Simulation summary

Calculations on LuHfTaO6 (space group P4_2nm) with DD-r2SCANH yield a calculated smallest direct gap of 6.009 eV.
With HSE, we obtain for palmierite-type Sr3V2O8 ((0001) biaxial strain, ε_∥ = -3.6%, ε_⊥ = 0) a calculated smallest direct gap of 5.535 eV. In experiments on unstrained Sr3V2O8 (R-3m), the band gap is 3.45 eV (powder, 295 K, UV-visible diffuse reflectance).
Calculations on TiTaSi (space group P4/nmm) with HSE (remark: doubtful: the cell is unstable against strain in DFT) yield an elastic constant C11 of 190.6 GPa, an elastic constant C12 of 215.5 GPa, an elastic constant C13 of 86.38 GPa, an elastic constant C33 of 373.6 GPa and an elastic constant C44 of 78.83 GPa.
Calculations on TiNiGe (space group Pnma) ((001) biaxial strain, ε = -0.75%) with r²SCAN (remark: without LO-TO splitting) yield a top optical phonon of 319 cm⁻¹.
With r²SCAN, we obtain for L12 PtAu3 a lowest optical phonon at the zone centre (negative if imaginary) of 88.50 cm⁻¹, an electron-phonon coupling constant λ of 0.183 and an electrons' mean free path at 300 K of 26.82 nm.
With r²SCAN, we obtain for AgCu2SbTe4 (space group I-42m) ((110) biaxial strain, ε = +1.5%) a strain normal to the (110) plane of -1.251 %.
With HSE06+D3, we obtain for Cl (space group Cmce) a longest distance from Cl to its first shell of neighbours of 1.971 Å.
Calculations on BeZn3S4 (space group I-42m) with r²SCAN yield a mean electronic relative permittivity of 5.328, a long-wavelength refractive index (mean over directions) of 2.308 and a birefringence (extraordinary less ordinary index) of -0.007.
With GFN1-xTB (tight binding), we obtain for Bi3GaSe6 (space group R3m) an elastic constant C11 of 60.34 GPa, an elastic constant C12 of 61.60 GPa, an elastic constant C13 of 28.84 GPa, an elastic constant C33 of 50.17 GPa and an elastic constant C44 of 7.48 GPa.
With r²SCAN, we obtain for ZnO2 (space group Pa-3) ((110) biaxial strain, ε = +1%) a volume of 9.8 Å³ per atom.
With GGA-PBEsol, we obtain for AgTlSnCl5F (space group P1) (remark: doubtful) a mean electron mass of 1.60 electron masses.
Calculations on RbCsAuBi (space group Ama2) with DD-r2SCANH yield a calculated smallest direct gap of 1.703 eV.
Calculations on β-Zn2P2O7 with GGA-PBEsol yield a calculated band gap of 3.78 eV.
With HSE, we obtain for monoclinic AlNbO4 (+3% [010] uniaxial strain, lateral dimensions fixed) a calculated smallest direct gap of 5.244 eV.
With r²SCAN, we obtain for CaLuSeS (space group R3m) a volume of 22.3 Å³ per atom.
Calculations on 2H-WS2 (space group P63/mmc) (-1% biaxial strain in the (0001) plane) with vdW-DF3-opt1 yield a calculated band gap of 0.96 eV. In the lab, WS2 (P63/mmc) shows a band gap of 1.3 eV (single crystal, p-type).
Calculations on AuCOBr (space group Pmn21) (on the lattice of CuCOBr) with HSE06+D3 yield a calculated band gap of 3.52 eV.
With LDA (VWN), we obtain for Ti4SiC3 (space group Pm-3m) (remark: doubtful: it includes the strain energy of another functional's geometry) an energy of mixing from TiC and TiSi in the Fm-3m structure of 369.0 meV/atom.
With PBEsol+DMFT, we obtain for AlB2-type NbB2 (space group P6/mmm) (+1.6% biaxial strain in the (10-10) plane) a largest lasting moment of a d shell in the paramagnet of 0.042 μB, a largest instantaneous moment of a d shell of 1.681 μB and a mass enhancement of the quasiparticles of 1.069.
With HSE, we obtain for Ti2Ru (space group P-3m1) a lowest optical phonon at the zone centre (negative if imaginary) of 178.1 cm⁻¹.
Calculations on Ag2HgGeS2Te2 (space group Fmm2) with DFT-LDA (remark: doubtful: it includes the strain energy of another functional's geometry) yield an energy of formation of -0.12 eV per atom.
With GGA-PBEsol, we obtain for Hg4ZnS5 (space group I-4m2) (-0.5% uniaxial strain along [100]) an energy relative to the unstrained cell of 0.095 meV/atom and a uniaxial stress, positive in tension of -0.254 GPa.
With SevenNet-0 (machine-learned potential), we obtain for spinel MgV2O4 (space group Fd-3m) (-1.6% uniaxial strain along [001]) (remark: not the ground state) an energy relative to the unstrained cell of -0.010 meV/atom and a uniaxial stress, positive in tension of -0.127 GPa.
Calculations on ZrTiCo6Al4 (space group I4/mmm) with PET-OMat-S (machine-learned potential) yield an energy of formation of -0.49 eV per atom.
With GGA-PBEsol, we obtain for Li2RaPbSe4 (space group I-42m) (lattice parameters set to Li2RaGeSe4 values) (remark: doubtful) a mean electronic relative permittivity of 7.766 and a long-wavelength refractive index (mean over directions) of 2.787.
Calculations on GaAlNAs (space group R3m) (+2.4% shear strain between [0001] and [11-20]) with GGA-PBEsol yield a density of states within about 0.2 eV of the Fermi level of 0.161 states/eV per atom, a mean Fermi velocity of 5.200 10⁵ m/s, a Drude plasma energy (mean over directions) of 2.967 eV, a resistivity times mean free path, ρλ (mean over directions) of 32.37 10⁻¹⁶ Ω m², an energy relative to the unstrained cell of 1.063 meV/atom and a shear stress of 0.889 GPa.
Calculations on LiSr2NSe (space group P4/mmm) with DFT-LDA yield a volume of 20.5 Å³ per atom.
Calculations on KMgPCl6 (space group P312) ((10-10) biaxial strain, ε = +1.2%) with PBEsol0 yield a calculated smallest direct gap of 4.823 eV.
Calculations on Cs2ZrBr6 (space group P-3m1) with GGA-PBEsol (remark: doubtful) yield a hole mass (harmonic mean over directions) of 1.351 m_e.
Calculations on LiNbO2 (space group R3m) with M06-SX yield a calculated smallest direct gap of 2.756 eV.
Calculations on CoCu5 (space group P4/mmm) with r2SCAN+rVV10 yield a density of states within about 0.2 eV of the Fermi level of 0.408 states/eV per atom, a spin polarisation near the Fermi level of -30.61 % and a largest spin moment on one atom of 1.908 μB.
Calculations on RuRh3 (space group I4/mmm) with DFT-LDA yield a density of states within about 0.2 eV of the Fermi level of 1.152 states/eV per atom and a mean Fermi velocity of 5.058 10⁵ m/s.